compound	symmetry	method	volume per atom [Å³/atom]	experimental value
niobium vanadium sulfide Nb₃V₈S₂₁	P3̄	DFT (r2SCAN)	19	-
Ra(NO₃)₂	P1̄	r2SCAN+rVV10	14	-
LiMg5NbO8	Immm	hybrid DFT (HSE06)	10	-
Te₂SO₇	Pmn2₁	r2SCAN+rVV10	14	volume 14.33 Å³/atom (diffraction)
Ni3Ga3Al	I41/acd	DFT (r2SCAN)	13	-
thulium magnesium sulfide Tm₆MgS₈	Fm3̄m	DFT (r2SCAN)	21	-
vanadium sulfide V₅S₉	C2	DFT (r2SCAN)	18	-
Cs₂Rb₂PdTe₂Cl₂	Cmmm	r2SCAN+rVV10	36	-